Calculated properties

With PBEsol, we obtain for AlZn (space group Pmma) a mean atomic volume of 15.5 Å³ per atom.

With PBEsol, we obtain for PdNiSi₂ (space group P4mm) a mean atomic volume of 12.7 Å³ per atom.

With optB86b-vdW, we obtain for boron nitride (space group P-6m2) a mean atomic volume of 8.8 Å³ per atom. When BN (F-43m) is measured, the volume is 5.91 Å³/atom (diffraction).

Calculations on LuVS₄ (space group I4₁/amd) with vdW-DF-C09 yield a mean atomic volume of 22.5 Å³ per atom.

With PET-OMAD-S+D3(BJ) (machine-learned potential), we obtain for Ba₂TiSnO₆ (space group Fm-3m) a mean atomic volume of 13.0 Å³ per atom.

Calculations on AlBAs₂ (space group R3m) with PET-OMat-S (machine-learned potential) yield a mean atomic volume of 18.7 Å³ per atom.

With PET-MAD-S 1.6+D3(BJ) (machine-learned potential), we obtain for GaB₃N₃As (space group Cm) a mean atomic volume of 12.2 Å³ per atom.

Calculations on SrAg₄Au (space group P-6m2) with PBE yield a mean atomic volume of 22.2 Å³ per atom.

Calculations on lithium (space group R-3m) with PBEsol yield a mean atomic volume of 20.1 Å³ per atom. In experiments on Li (Im-3m), the volume is 21.61 Å³/atom (293 K, diffraction).

Calculations on InS (space group P63/mmc) with PBE+D3(BJ) yield a mean atomic volume of 26.4 Å³ per atom. In experiments on InS (Pnnm), the volume is 23.29 Å³/atom (diffraction).

Calculations on NbSiC₂ (space group R3m) with PET-OMAD-S (machine-learned potential) yield a mean atomic volume of 12.2 Å³ per atom.

Calculations on Nb2O5 (space group Pmmn) with r2SCAN yield a mean atomic volume of 14.0 Å³ per atom. In experiments on Nb2O5 (C2/c), the volume is 11.91 Å³/atom (diffraction).